Calculated properties

compound; symmetry; functional; remark; result; lab value
delafossite CuFeO2; R-3m; PBEsol; doubtful: it relaxed to a cell whose proportions differ from the given one's by over 8%; "electronic density of states near the Fermi level (within about 0.2 eV) 0.795 states/eV per atom; average band velocity magnitude at EF 0.989 10⁵ m/s; spin polarisation of the electronic states near the Fermi level -96.23 %; maximum spin magnetic moment on a single atom 0.996 μ_B"; ordered moment 4.4 μB (for Fe, by neutron diffraction)
BaMn2Si2; I4/mmm; PBEsol; -; "electronic density of states near the Fermi level (within about 0.2 eV) 0.769 states/eV per atom; maximum spin magnetic moment on a single atom 2.496 μ_B"; -